Calculated properties

crystal  space group  functional  average volume per atom [Å3/atom]  experiment
C3Si8Sn  Cm  PET-OMAD-S (machine-learned potential)  15.4  -
GaInLi2Se4  Pm  DFT (PBE)  25.6  -
AlBN2  R3m  DFT (PBEsol)  8.2  -
HfTi2VSi4  Pmmm  PET-OMat-S (machine-learned potential)  15.0  -
zinc blende CdTe  -  PET-OMAD-S (machine-learned potential)  34.3  volume 34.01 Å³/atom (diffraction)
Cd4STe2Se  Pmm2  PET-OMat-S+D3(BJ) (machine-learned potential)  30.6  -
AlIn2N4Sc  P2/m  DFT (PBEsol)  11.2  -
TaNbW2O8  Cmm2  DFT (r2SCAN)  11.5  -
AsGa4In4P7  Pm  PET-OMAD-S+D3(BJ) (machine-learned potential)  22.3  -
AlN2Sc  Cm  DFT (PBE)  12.3  -
Ru2Si3WZr3  Amm2  PW91  16.3  -
Al4AsIn4N7  P3m1  PET-OMat-S (machine-learned potential)  14.6  -
IrPt  R-3m  DFT (PBEsol)  14.5  -
InAl2SbAs2  Imm2  DFT (PBEsol)  26.4  -
CdO4Zn3  Pm  DFT-LDA  12.4  -
AlAsGa5P5  P1  DFT (r2SCAN)  20.9  -
HfMo  Cmmm  DFT (PBE)  18.4  -
AlBiInP  Cm  DFT (PBE)  29.6  -
CoIrNi2Si8  R-3m  GFN1-xTB (tight binding)  14.9  -
GeO8Sn3  Immm  MACE-MPA-0 (machine-learned potential)  11.8  -
CdPbSeSnTe2  Cm  DFT (PBEsol)  29.0  -
AsHgNa  P4/nmm  PET-OMat-S (machine-learned potential)  25.0  -
anti-CdI2-type OTi2  -  DFT (PBEsol)  11.9  -
SiVZr  P4/nmm  PET-MAD-S 1.6 (machine-learned potential)  16.4  volume 16.41 Å³/atom (diffraction)
Cd3Th  P63/mmc  DFT (PBEsol)  23.9  -
As2Cd  I4122  PET-OMAD-S (machine-learned potential)  24.8  -
InScSe3  P3m1  PET-OMat-S+D3(BJ) (machine-learned potential)  26.1  -
O8Si3Zr  Cmmm  SevenNet-l3i5+D3(BJ) (machine-learned potential)  9.2  -
Ca2PbO4  Pbam  DFT (PBEsol)  13.7  volume 13.73 Å³/atom (diffraction)
Cd2Hg3Se3Te3Zn  Cm  DFT (PBEsol)  30.4  -
alpha-Cl2Mg  -  PET-MAD-S 1.6+D3(BJ) (machine-learned potential)  22.1  volume 21.88 Å³/atom (diffraction)
CdMgO2  Pm  DFT (PBEsol)  14.0  -